DFT results

## Na₂SrMnI₆ (space group #146)
r²SCAN+U+rVV10 results
hole eff. mass (ab plane): 7.4 m0
hole effective mass along [001]: 8.8 m0

## CaCu6Ga6 (space group Immm)
r2SCAN meta-GGA results
elastic shear modulus: 62.4 GPa
Young modulus: 157 GPa
Poisson ratio (ν): 0.26
density ρ: 7.46 g/cm^3
bulk modulus B: 110 GPa
elastic anisotropy index Aᵁ: 0.14

## RbZnIBr₂ (space group #11)
HSE06 hybrid DFT results
computed min. direct gap: 4.68 eV
computed electronic band gap Eg with SOC included: 4.44 eV
computed minimum vertical band gap in the presence of SOC: 4.44 eV

## C₆H₁₅N₃O₇ (space group #4)
r²SCAN+rVV10 results
computed min. direct gap: 4.25 eV

## C₂₈H₃₄Cl₄Cu₂N₄O₂ (space group #1)
r²SCAN+rVV10 results
NN Cu–Cl separation: 2.25 Å

## KCuBr₃ (space group #14)
r²SCAN+rVV10 results
E_f: -1.05 eV per atom

## CeNiSn₂ (space group #63)
r2SCAN meta-GGA results
magnetic moment per atom: 0.00 Bohr magnetons per atom

## KNaMgTe₂ (space group #119)
r²SCAN+rVV10 results
E_f: -1.09 eV per atom

## Y₂RhAu₃Al₄ (space group #115)
r2SCAN meta-GGA results
volume-normalized absorption cross section of a small nanosphere in water (400–700 nm): 22 μm²/μm³
volume-normalized absorption cross section of a small nanosphere in water (700–1350 nm): 6.3 μm²/μm³

## Cr₂RhPt₉ (space group #123)
r2SCAN meta-GGA results
d ln M/d ln V: 1.05
bulk modulus B: 243 GPa

## CoCrRuO6 (space group P42nm)
r²SCAN+U results
avg. Bader vol. (Co): 7.1 Å3
avg. Bader vol. (Cr): 6.9 Å3
avg. Bader vol. (Ru): 9.7 Å3
avg. Bader vol. (O): 10.4 Å3

## C4H7Cl3O (space group P21/c)
r²SCAN+rVV10 results
energy separation between the two highest valence bands: 0.00 eV

## TiRh₆Ge (space group #123)
r2SCAN meta-GGA results
bandwidth of hyperbolic dispersion: 0.00 eV
average interband ε₂ between 800 and 2500 nm: 53

## C₅H₅ClCuN₂O₃ (space group #15)
r²SCAN+rVV10 results
magnetic moment per atom: 0.00 Bohr magnetons per atom

## Sc₃Mo₂Si₃ (space group #193)
r2SCAN meta-GGA results
avg. Bader vol. (Sc): 11.9 Å3
avg. Bader vol. (Mo): 16.7 Å3
avg. Bader vol. (Si): 21.3 Å3

## CuCrO₂ (space group #12)
r²SCAN+U results
⟨q_Bader⟩(Cu): 0.60 e
⟨q_Bader⟩(Cr): 1.85 e
⟨q_Bader⟩(O): -1.22 e

## Sc₈C₃Se₂ (space group #12)
r2SCAN meta-GGA results
density of states at the Fermi energy: 0.65 per eV per atom

## LaRuIn4 (space group Pmma)
r2SCAN meta-GGA results
ρλ figure of merit along the worst transport axis: 32.5 ×10⁻¹⁶ Ω m²

## Sc₆InAs₂Te₃ (space group #12)
r2SCAN meta-GGA results
reflectance at 450 nm: 36 %
reflectance at 550 nm: 34 %
reflectance at 633 nm: 36 %
reflectance at 650 nm: 36 %

## MoZn₆ (space group #225)
r2SCAN meta-GGA results
volume per atom: 15.8 Å^3/atom

## BaAlGeF (space group P4/nmm)
r2SCAN meta-GGA results
⟨q_Bader⟩(Ba): 1.54 e
⟨q_Bader⟩(Al): 1.62 e
⟨q_Bader⟩(Ge): -2.31 e
⟨q_Bader⟩(F): -0.86 e

## Sr₂SnSeS₃ (space group #40)
r²SCAN+rVV10 results
n-type DOS effective mass: 0.47 m0
CB effective density of states at 300 K: 8.2e+18 per cm³
CB1–CB2 separation: 0.30 eV
hole effective mass mh*: 1.7 m0
effective hole mass for density of states calculations: 2.1 m0
NV (300 K): 7.5e+19 per cm³

## InCm₂SbO₇ (space group #74)
r2SCAN meta-GGA results
O 2p orbital occupancy per atom: 4.9
occupied O 2p band center relative to the valence band maximum: -3.09 eV

## Mg₃Cu₄Al₂ (space group #12)
r2SCAN meta-GGA results
unscreened Drude ħω_p: 4.90 eV
minimum Drude plasma frequency over polarization directions: 4.68 eV
energy of the lowest plasmon mode: 13.53 eV
negative of the ratio of the real to the imaginary part of the permittivity at 633 nm: 0.57
percentage of solar radiation absorbed by an opaque slab: 28 %
visible light transmittance of a 10 nm film: 18 %

## KVTeO₆ (space group #163)
r²SCAN shifted to the HSE06 gap results
E_onset (direct absorption, α = 1/μm): 3.54 eV
computed absorption threshold measured from the band-gap energy: 0.52 eV
E_onset (direct absorption, α = 10/μm): 3.77 eV
direct absorption coefficient at 589 nm: 0.00 per μm
maximum theoretical PV efficiency for a 0.5-micrometer-thick absorber (direct absorption only): 1.2 %

## CaCu₂Al₃ (space group #191)
r2SCAN meta-GGA results
stiffness coefficient c11: 166 GPa
stiffness coefficient c12: 41.2 GPa
stiffness coefficient c13: 46.6 GPa
stiffness coefficient c33: 206 GPa
stiffness coefficient c44: 73.1 GPa

## C₈H₁₂Cl₆N₄O₂Re (space group #14)
r²SCAN+rVV10 results
avg. Bader vol. (Re): 13.3 Å3
avg. Bader vol. (C): 9.1 Å3
avg. Bader vol. (O): 18.4 Å3
avg. Bader vol. (N): 14.1 Å3
avg. Bader vol. (H): 3.9 Å3
avg. Bader vol. (Cl): 29.6 Å3

## Li₂CdIrF₈ (space group #65)
r²SCAN shifted to the HSE06 gap results
computed absorption threshold measured from the band-gap energy: 2.57 eV
E_onset (direct absorption, α = 10/μm): 5.37 eV
direct absorption coefficient at 589 nm: 0.00 per μm
maximum theoretical PV efficiency for a 0.5-micrometer-thick absorber (direct absorption only): 1.3 %

## LiCd₂GaS₄ (space group #121)
r2SCAN meta-GGA results
hole eff. mass (ab plane): 1.1 m0
hole effective mass along [001]: 1.1 m0

## quaternary Heusler CrFeCoGa
r2SCAN meta-GGA results
magnetic moment per atom: 0.50 Bohr magnetons per atom
lab value: saturation moment per atom = 0.5175 μB (cubic quaternary Heusler, LiMgPdSn type, 8 K, magnetisation isotherm)

## AgMnF₄·4H₂O (space group #11)
r²SCAN+U+rVV10 results
electric field gradient Vzz at Ag: 10.7 ×10²¹ V/m²
EFG asymmetry parameter η at the Ag site: 0.40
electric field gradient Vzz at Mn: 10.2 ×10²¹ V/m²
EFG asymmetry parameter η at the Mn site: 0.11
magnitude of the Mn quadrupole coupling constant: 81.0 MHz
highest ν_NQR(Mn): 24.3 MHz

## ordered Sn₂Se₀.₅S₂.₅ (space group #12)
r²SCAN+rVV10 results
avg. Bader vol. (Sn): 18.3 Å3
avg. Bader vol. (Se): 26.2 Å3
avg. Bader vol. (S): 30.9 Å3